DFT results

SnSi7 (space group P-43m) | DFT-r2SCAN | calculated minimum direct band gap: 0.412 eV
tetragonal GeSc₂Se₂Te₂ (space group I-4m2, tetragonal) | DFT-PBE | calculated minimum direct band gap: 0.338 eV
ZnSiAs2 (space group I-42d), on the lattice of CdSiAs2 | DFT-r2SCAN | calculated minimum direct band gap: 0.701 eV; vs observed: unstrained ZnSiAs2 (chalcopyrite, I-42d): smallest direct gap = 2.13 eV (300 K, A transition, pseudodirect material)
tetragonal AlZnScC₂ (space group P-4m2, tetragonal), at 3 GPa | revTPSS | calculated minimum direct band gap: 0.465 eV
rhombohedral WSSe (space group R3m, rhombohedral), +0.75% biaxial strain in the (0001) plane | SCAN | calculated minimum direct band gap: 1.764 eV; vs observed: WSSe (alloy, P63/mmc): optical gap = 1.77 eV (1 layer, micro-photoluminescence peak)
rhombohedral GaZnYO₄ (space group R3m, rhombohedral), +1.6% biaxial strain in the (10-10) plane, other dimensions held | DFT-PBE | calculated minimum direct band gap: 2.184 eV
NiAs-type MnSe, +3% biaxial strain in the (0001) plane, other dimensions held | DFT-r2SCAN | calculated minimum direct band gap: 1.617 eV; vs observed: MnSe (F-43m): band gap = 3.4 eV (film)
monoclinic TiAl₂BaO₆ (space group P2₁/m, monoclinic) | HSE03 | calculated minimum direct band gap: 3.206 eV